Computed values

r²SCAN predicts that Mg$_{2}$Pt$_{4}$Si in No. 139 has a ΔH$_{f}$ of -0.81 eV atom⁻¹.
r²SCAN predicts that CsZn4SnAs2 in P4/mmm has a ΔH$_{f}$ of -0.29 eV atom⁻¹.
r²SCAN predicts that Rb$_{3}$LuGe$_{3}$O$_{9}$ in No. 5 has a ΔH$_{f}$ of -2.22 eV atom⁻¹.
GGA-PBEsol predicts that Li$_{2}$Y$_{2}$S$_{3}$ in No. 166 has a ΔH$_{f}$ of -1.79 eV atom⁻¹.
r²SCAN gives KN$_{3}$ in No. 10 a ΔH$_{f}$ of -0.17 eV atom⁻¹. Experiment gives KN3 (I4/mcm) a formation enthalpy of -0.33 kcal/mol.
r²SCAN+rVV10 predicts that Ba$_{5}$Zr$_{5}$Ge$_{2}$S$_{19}$ in No. 4 has a ΔH$_{f}$ of -1.80 eV atom⁻¹.
r²SCAN gives SrCaNF in No. 216 a ΔH$_{f}$ of -2.15 eV atom⁻¹.
HSE06+D3 predicts that MgTe in No. 129 has a ΔH$_{f}$ of -0.91 eV atom⁻¹. As measured, MgTe (phase not stated) has a formation enthalpy of -50 kcal/mol, or -1.08 eV/atom (298 K).
r²SCAN predicts that Cu$_{2}$CoRhO$_{4}$ in No. 12 has a ΔH$_{f}$ of -0.94 eV atom⁻¹.
r²SCAN gives Ca$_{3}$Zn$_{3}$W$_{2}$O$_{12}$ in No. 230 a ΔH$_{f}$ of -2.54 eV atom⁻¹.
r²SCAN predicts that glaserite-type Tl2MoO4 in P-3m1 has a ΔH$_{f}$ of -1.67 eV atom⁻¹.
r²SCAN predicts that ordered IrGe$_{0.5}$Si$_{0.5}$ in No. 26 has a ΔH$_{f}$ of -0.51 eV atom⁻¹.
r²SCAN+rVV10 gives Na$_{2}$BeF$_{4}$ in No. 148 a ΔH$_{f}$ of -3.24 eV atom⁻¹.
r²SCAN gives NaLaSe$_{2}$ in No. 166 a ΔH$_{f}$ of -2.02 eV atom⁻¹.
r²SCAN+rVV10 predicts that SrPt in No. 63 has a ΔH$_{f}$ of -0.82 eV atom⁻¹.
r²SCAN+rVV10 gives monoclinic Cu$_{2}$GeS$_{3}$ a ΔH$_{f}$ of -0.41 eV atom⁻¹. Experiment gives it a formation enthalpy of -213.7 kJ/mol (298 K, EMF with Cu4RbCl3I2 solid electrolyte).
r²SCAN predicts that Li$_{2}$ZnW$_{2}$N$_{4}$ in No. 156 has a ΔH$_{f}$ of -0.62 eV atom⁻¹.
r²SCAN gives ThPt in No. 221 a ΔH$_{f}$ of -1.02 eV atom⁻¹.
r²SCAN+rVV10 predicts that SnSbTe$_{4}$ in No. 164 has a ΔH$_{f}$ of -0.13 eV atom⁻¹.
r²SCAN predicts that SrRu$_{2}$B$_{2}$ in No. 139 has a ΔH$_{f}$ of -0.41 eV atom⁻¹.
r²SCAN predicts that Rb2TlBiO3 in R3m has a ΔH$_{f}$ of -1.29 eV atom⁻¹.
r²SCAN gives Cs$_{2}$NbOF$_{5}$ in No. 107 a ΔH$_{f}$ of -3.25 eV atom⁻¹.
r²SCAN gives Zn$_{2}$H$_{4}$C(CO$_{3}$)$_{2}$ in No. 8 a ΔH$_{f}$ of -1.06 eV atom⁻¹.
r²SCAN gives ThSb in Fm-3m a ΔH$_{f}$ of -1.10 eV atom⁻¹.
r²SCAN+rVV10 predicts that PbSn$_{2}$Cl$_{6}$ in No. 62 has a ΔH$_{f}$ of -1.30 eV atom⁻¹.
r²SCAN+rVV10 gives Pb$_{2}$PoTe in No. 123 a ΔH$_{f}$ of -0.41 eV atom⁻¹.
r²SCAN+rVV10 predicts that SmCuO$_{2}$ in No. 166 has a ΔH$_{f}$ of -2.52 eV atom⁻¹.
r²SCAN+D4 gives LaSBr in No. 129 a ΔH$_{f}$ of -2.42 eV atom⁻¹.
r²SCAN+rVV10 predicts that La$_{2}$Br in No. 164 has a ΔH$_{f}$ of -0.98 eV atom⁻¹.
r²SCAN+rVV10 gives InBO$_{2}$ in No. 4 a ΔH$_{f}$ of -1.92 eV atom⁻¹.
r²SCAN+rVV10 predicts that HgK2SnTe4 in I-42m has a ΔH$_{f}$ of -0.69 eV atom⁻¹.
r²SCAN+rVV10 predicts that RbInSb$_{2}$Te$_{4}$ in No. 166 has a ΔH$_{f}$ of -0.40 eV atom⁻¹.